Task: estimate the DFT-PBE result for hexagonal NaNbS2 in P6_3/mmc.
Answer: volume 18.2 Å³/atom
When it is measured, the volume is 17.81 Å³/atom (diffraction).

Q: What does rev-vdW-DF2 give for trigonal HfSSe in P-3m1 (at 8 GPa)?
A: The volume is 20.4 Å³/atom.

Q: What does PET-MAD-S 1.6 (machine-learned potential) give for trigonal Rb4GaVF12 in P-3m1 (+1.5% uniaxial strain along [0001])?
A: The volume is 16.6 Å³/atom.

Task: estimate the SevenNet-l3i5 (machine-learned potential) result for trigonal TiMoCN in P3m1 (+0.5% uniaxial strain along [0001]).
Answer: volume 10.5 Å³/atom

Q: What does PET-OMat-S (machine-learned potential) give for orthorhombic MnFeNi2 in Cmmm (-1.2% biaxial strain in the (100) plane)?
A: The volume is 11.4 Å³/atom.

Q: What does DFT-PBE give for trigonal Fe5Mn in P-3m1?
A: The volume is 10.6 Å³/atom.

Q: What does DFT-r2SCAN give for hcp Tc in P63/mmc (+1.2% uniaxial strain along [1-100])?
A: The volume is 14.3 Å³/atom.
Experiment gives unstrained Tc (P63/mmc) a volume of 14.30 Å³/atom (diffraction).

Task: estimate the DFT-PBE result for rhombohedral MoAg in R-3m.
Answer: volume 16.5 Å³/atom

Q: What does DFT-PBEsol give for ZrTaC2 in R-3m (-1% uniaxial strain along [0001])?
A: The volume is 11.7 Å³/atom.

Q: What does DFT (LDA) give for Al2B4N5P in Cm (at 0.5 GPa)?
A: The volume is 11.4 Å³/atom.

Q: What does PET-OMat-S (machine-learned potential) give for C15 ScAl2 (+1.5% biaxial strain in the (001) plane)?
A: The volume is 18.6 Å³/atom.

Q: What does DFT-PBEsol give for monoclinic FePdAs2Se2 in P2_1 (at 10 GPa)?
A: The volume is 15.7 Å³/atom.

Q: What does SevenNet-0 (machine-learned potential) give for orthorhombic Fe3NiB4 in Pmn2_1 (+0.75% biaxial strain in the (100) plane)?
A: The volume is 8.0 Å³/atom.

Task: estimate the DFT (LDA) result for rhombohedral Pb3HgSe4 in R3m.
Answer: volume 33.4 Å³/atom

Q: What does PET-OMAD-S (machine-learned potential) give for HfOsSi in P-62m (+2.4% uniaxial strain along [11-20])?
A: The volume is 15.5 Å³/atom.

Q: What does rigid-ion Morse (force field) give for orthorhombic Al2SnO5 in Pnma?
A: The volume is 11.4 Å³/atom.

Task: estimate the GFN1-xTB (tight binding) result for trigonal InAlP2 in P3m1 (+2% biaxial strain in the (11-20) plane).
Answer: volume 24.4 Å³/atom

Task: estimate the DFT-PBE result for orthorhombic RuIrNiCu in Pmm2.
Answer: volume 12.9 Å³/atom

Q: What does optB88-vdW give for cubic YCd3 in Fm-3m (at 2 GPa)?
A: The volume is 22.7 Å³/atom.
Experimentally, YCd3 (Fm-3m) at ambient pressure has a volume of 25.45 Å³/atom (diffraction).

Q: What does DFT-PBEsol give for Hf2Ag in I4/mmm (-1.5% biaxial strain in the (001) plane)?
A: The volume is 19.7 Å³/atom.

Q: What does DFT-PBE give for orthorhombic Er6Co2In in Immm?
A: The volume is 24.4 Å³/atom.

Q: What does DFT-PBE give for rhombohedral Bi2RuFeO6 in R3 (+3% biaxial strain in the (0001) plane) (remark: doubtful)?
A: The volume is 13.0 Å³/atom.

Task: estimate the DFT-PBEsol result for Ta2Nb2VN5 in C2/m (at 3 GPa).
Answer: volume 10.1 Å³/atom

Task: estimate the PET-OMat-S (machine-learned potential) result for monoclinic TiNb5 in P2/m.
Answer: volume 18.1 Å³/atom